Simulation summary

crystal	symmetry	system	method	remark	result	experiment
L10 NiFe	-	-3% uniaxial strain along [110]	EAM (force field)	-	lowest optical phonon at the zone centre (negative if imaginary) 313.9 cm⁻¹	-
MoTi3ZrN5	R3m	-2.4% biaxial strain in the (0001) plane, other dimensions held	GGA-PBEsol	-	mean distance to the nearest neighbour 2.094 Å; shortest distance from Zr to its first shell of neighbours 2.197 Å; longest distance from Zr to its first shell of neighbours 2.217 Å	-
Cd2ZnSeTe2	P3m1	-1.6% biaxial strain in the (10-10) plane	GGA-PBEsol	doubtful: the gap is so narrow that the bands may be crossed or inverted	theoretical band gap 0.1 eV	-
MgAl2HfO6	P4/mmm	-	MACE-MPA-0 (machine-learned potential)	-	elastic constant C44 116.8 GPa; Poisson's ratio (Hill average) 0.251; longitudinal speed of sound in a polycrystal 7.695 km/s; transverse speed of sound in a polycrystal 4.435 km/s; elastic Debye temperature 687.1 K	-
face-centered cubic cobalt metal	-	-	GGA-PBE	-	volume 11 Å³/atom	volume = 11.13 Å³/atom (diffraction)
ordered Zr0.25Ti0.75N	R-3m	+3% biaxial strain in the (0001) plane	GGA-PBE	-	strain normal to the (0001) plane -2.146 %	-
ordered Sn0.25Ge0.75Se	C2/m	+1% biaxial strain in the (001) plane	r²SCAN	-	lattice constant a 13.53 Å; lattice constant b 4.075 Å; lattice constant c 7.032 Å; density 5.673 g/cm³; mean distance to the nearest neighbour 2.754 Å; shortest distance from Sn to its first shell of neighbours 2.956 Å	-
PbTi2SnO6	P4/mmm	-	GGA-PBE	-	energy of formation -2.2 eV/atom	-